Simulation summary

GW (G0W0 from PBE) run on ordered BaZr0.5Ti0.5O3 in Fm-3m, #225, -1.5% uniaxial strain along [111] finished: theoretical E_gap = 3.7 eV [expt.: unstrained BaZr0.5Ti0.5O3 (alloy, Pm-3m): band gap = 3.3 eV (diffuse reflectance)]
r2SCAN+D3(BJ) run on BiBr in C2/m, #12, on the lattice of BiI finished: theoretical E_gap = 0.8 eV
PBEsol run on Ag3In4 in I4/mmm, #139 finished: cell volume per atom = 21 Å³/atom
PBE+D3(BJ) run on Hf2ZrSiSe8 in Amm2, #38, at 1.5 GPa finished: maximum first-shell Hf–neighbour separation r_max = 2.757 Å, relative volume variation = -4.312 %